First-principles data

- half-Heusler MnPtSb: r2SCAN ρ 10.30 g/cc, decomposition energy (negative if stable) -40 meV atom⁻¹, energy of cohesion 4.43 eV/atom, DOS at the Fermi level 0.30 per eV per atom; vs measured: density 10.38 g/cm³ (C1b, slowly cooled from 850 C, ordered)
- MgCd2Se3 (Imm2): r²SCAN+rVV10 modulus of rigidity (G) 15 GPa, Young modulus 42 GPa
- LaScTeO6 (P-31c): r2SCAN net spin moment 0.00 μB per atom
- Nd2GeBr2 (P-3m1): HSE06+D3 ρ 5.74 g/cc, decomposition energy (negative if stable) -3 meV atom⁻¹
- Ag2ZnSiSe3S(001) (Cm): r2SCAN E_surf 0.40 J/m2
- K2NiF4-type K2CoF4 (I4/mmm): r2SCAN net spin moment 0.00 μB per atom
- KPd4F12 (R-3): r2SCAN B_0 36 GPa
- calcium metaborate-I: r²SCAN+rVV10 volume per atom 10.8 Å³ per atom; vs measured: volume 10.98 Å³/atom (diffraction)
- Cu2BeGeTe4 (I-42m), temperature: 300: Boltzmann equation in r²SCAN (remark: without scattering by electrons) r2SCAN BTE lattice thermal conductivity at 300 K, averaged over x, y and z 13.60 W/mK, lattice thermal conductivity along the least conductive direction at 300 K (r2SCAN) 12.11 W/mK, lattice thermal conductivity anisotropy κ_max/κ_min at 300 K (r2SCAN) 1.18
- Mn2ScO6 (P-31m), (0001) surface: r2SCAN workfunction 7.48 eV
- Y2Sc2Hg2O (I4/mmm): r2SCAN ρ 7.66 g/cc, decomposition energy (negative if stable) -9 meV atom⁻¹, energy of cohesion 4.20 eV/atom, DOS at the Fermi level 0.20 per eV per atom
- Li3AgS2 (Ibam): HSE06 volume per atom 17.3 Å³ per atom
- MgV8O20 (P-1): r²SCAN+rVV10 computed electronic band gap 0.35 eV
- Ag2ZnGeTe4 (I-4): HSE06, with r²SCAN's spin-orbit correction computed bandgap of the photodiode absorber 0.74 eV
- Ruddlesden–Popper Sr4V3O10, wavelength: 633, thickness: 10: r²SCAN+U, from the optical spectrum ω_p,intra 1.58 eV
- Cd3Te2Se (Cc): r²SCAN+rVV10 B_0 46 GPa
- Zr5N6 (C2/m): r2SCAN r2SCAN resistivity of a square wire of width 8 nm at 300 K, including any spin-orbit correction 55.6 μΩ·cm, electron transport relaxation time τ_tr at 300 K (Drude model, r2SCAN, incl. any SOC correction) 5.6 fs, phonon contribution to the electrical resistivity at 77 K (Ziman formula) 3.62 μΩ·cm, ω_p (r2SCAN + SOC correction, if any) 4.53 eV, phonon-limited TCR at 300 K (r2SCAN, including any SOC correction) 0.442 % per K, ρ_max/ρ_min over directions (r2SCAN, SOC-corrected where applicable) 1.32
- Y5Sn4 (Cmce): r2SCAN ρ 5.92 g/cc, decomposition energy (negative if stable) -12 meV atom⁻¹, energy of cohesion 4.63 eV/atom, DOS at the Fermi level 0.39 per eV per atom
- Zr9Re4P (P63/mmc): r2SCAN imaginary part of the interband dielectric function averaged over 800–2500 nm 41.3, average C_abs/V of a small sphere in water (λ = 700–1350 nm) 4.5 μm² per μm³, average C_abs/V of a small sphere in water (λ = 400–700 nm) 11.2 μm² per μm³
- K6SrCl8 (Fm-3m), temperature: 300: Boltzmann equation in PET-MAD, on a structure that the potential relaxed and DFT didn't mean frequency-normalised phonon linewidth at 300 K from MLIP-based Boltzmann transport 4.00 %
- Sc3VO6 (R-3): r²SCAN+U (remark: the magnetic order is undecided) maximum on-site magnetic moment 1.55 Bohr magnetons, μ_0M 0.20 T, magnetic energy difference ΔE = E_other − E_FM (lowest-energy other order) 0.0 meV per magnetic atom
- Ag3Mo3O9(AsO4) (R-3m): time-dependent r²SCAN main EELS peak energy (TDDFT) 22.2 eV
- CuGa3As2Se2 (P-4m2): r2SCAN modulus of rigidity (G) 39 GPa, Young modulus 98 GPa
- MnOs(011) (Pmma): r2SCAN workfunction 4.59 eV